Calculated properties

monoclinic RbKO<sub>6</sub> (C2/m, #12) by GGA-PBEsol → volume per atom 16.9 Å³ per atom
cubic Ag<sub>7</sub>In (Fm-3m, #225) by HSE → volume per atom 18.2 Å³ per atom
KInS (P21/m), +2% biaxial strain in the (001) plane by GGA-PBEsol → volume per atom 29.6 Å³ per atom
SmAs2O4Br (P4/mmm) by HSE → volume per atom 14.8 Å³ per atom
trigonal Se, +1.5% biaxial strain in the (0001) plane by r²SCAN+rVV10 → volume per atom 27.5 Å³ per atom [measured: unstrained Se (P3121): volume = 27.26 Å³/atom (diffraction)]
orthorhombic CdBe<sub>4</sub>S<sub>2</sub>Se<sub>3</sub> (Imm2, #44), +1.5% uniaxial strain along [010] by SCAN+rVV10 → volume per atom 17.9 Å³ per atom
monoclinic SrZrSi<sub>2</sub>O<sub>7</sub> (C2, #5), -1% biaxial strain in the (001) plane by GGA-PBEsol → volume per atom 12.7 Å³ per atom [measured: unstrained SrZrSi2O7 (P21/c): volume = 13.28 Å³/atom (295 K, diffraction)]
tetragonal TaIrRhZn (I-4m2, #119), -0.75% uniaxial strain along [001] by HSE → volume per atom 14.6 Å³ per atom
tetragonal AgZn<sub>2</sub>AlS<sub>4</sub> (I-42m, #121) by PET-MAD-S 1.6 (machine-learned potential) → volume per atom 20.4 Å³ per atom
orthorhombic HfTi<sub>2</sub>C (Cmmm, #65) by r²SCAN → volume per atom 15.6 Å³ per atom
monoclinic Pt<sub>5</sub>Pd (P2/m, #10) by EAM (force field) → volume per atom 15.0 Å³ per atom
Y4ZrCu (P4/mmm) by LDA → volume per atom 24.8 Å³ per atom
tetragonal Zr<sub>2</sub>RhNiCu<sub>2</sub>Al<sub>2</sub> (P-4m2, #115) by SG4 → volume per atom 14.8 Å³ per atom
tetragonal SrPtZnAl<sub>2</sub> (I4mm, #107) by r²SCAN → volume per atom 20.3 Å³ per atom
tetragonal Ti<sub>3</sub>TaIn<sub>2</sub> (P4/mmm, #123), at 2.5 GPa by MACE-MPA-0 (machine-learned potential) → volume per atom 18.4 Å³ per atom
monoclinic CaGeSe<sub>2</sub> (Pm, #6) by optB86b-vdW → volume per atom 24.8 Å³ per atom